DFT results

Formula & Symmetry & Case & Theory & Remark & Highest zone-center phonon frequency [cm⁻¹] & experiment \\
\hline
B$_{2}$AsN & No. 115 & - & GFN1-xTB (tight binding) & without LO-TO splitting & 851 & - \\
ZrSiC$_{2}$ & No. 186 & - & PET-OMAD-S (machine-learned potential) & without LO-TO splitting & 809 & - \\
barium disilicide & No. 213 & using the SrSi$_{2}$ cell parameters & r²SCAN & without LO-TO splitting & 414 & BaSi2 (orthorhombic, Pnma): highest zone-centre phonon = 486 cm⁻¹ (film, Raman microscopy) \\
Ti$_{3}$Hf & No. 123 & +6.75% shear deformation between [110] and [001] & PBE & without LO-TO splitting & 224 & - \\
RuFe & No. 123 & - & r2SCAN+rVV10 & doubtful; without LO-TO splitting & 156 & - \\
Au3AgIn & P3m1 & - & PET-OMat-S (machine-learned potential) & without LO-TO splitting & 141 & - \\
WC-type CrC & P-6m2 & -2% biaxial strain in the (0001) plane & PBEsol & without LO-TO splitting & 644 & - \\
Ge$_{7}$C$_{5}$ & No. 146 & - & GFN1-xTB (tight binding) & without LO-TO splitting & 852 & - \\
niobium phosphide & No. 109 & (001) biaxial strain, ε = -3% & optB88-vdW & without LO-TO splitting & 394 & unstrained NbP (I41md): highest zone-centre phonon = 391 cm⁻¹ (single crystal, Raman at room temperature) \\
scandium aluminate & No. 155 & - & MACE-MPA-0+D3(BJ) (machine-learned potential) & without LO-TO splitting & 673 & - \\
BaSe3 & P-421m & +2.25% biaxial strain in the (001) plane & vdW-DF-cx & without LO-TO splitting & 220 & - \\
HfWO5 & I4mm & - & PET-OMat-S (machine-learned potential) & without LO-TO splitting & 991 & - \\
Y3ScRh4 & Im-3m & - & PET-OMat-S (machine-learned potential) & without LO-TO splitting & 198 & - \\
platinum diselenide & - & ultrathin sheet, in-plane uniaxial ε = +1%, ⊥ shortest lattice translation & GFN1-xTB (tight binding) & without LO-TO splitting & 218 & - \\
AlB2-type titanium diboride & - & - & PBE & without LO-TO splitting & 884 & - \\
Hf2CaBaO6 & P4/mmm & - & PBEsol & without LO-TO splitting & 825 & - \\
MgPbS$_{2}$ & No. 156 & - & MACE-MPA-0 (machine-learned potential) & without LO-TO splitting & 288 & - \\
Au$_{3}$Co$_{3}$Ru$_{2}$ & No. 99 & - & MACE-MPA-0 (machine-learned potential) & without LO-TO splitting & 196 & - \\
HgCdSe$_{2}$ & No. 156 & +0.75% axial strain in the [1$\bar{1}$00] direction & Stillinger-Weber (force field) & without LO-TO splitting & 249 & - \\
Li2TaSbO6 & P4/m & - & PBE & without LO-TO splitting & 838 & - \\
KAsTe$_{2}$ & No. 127 & - & PET-MAD-S 1.6 (machine-learned potential) & without LO-TO splitting & 177 & - \\
Ti$_{2}$WHfO$_{8}$ & No. 21 & - & PET-OMat-S (machine-learned potential) & without LO-TO splitting & 818 & - \\
Ge$_{3}$Si & No. 156 & - & GFN1-xTB (tight binding) & without LO-TO splitting & 324 & - \\
WMoO$_{6}$ & No. 99 & - & PBE & without LO-TO splitting & 986 & - \\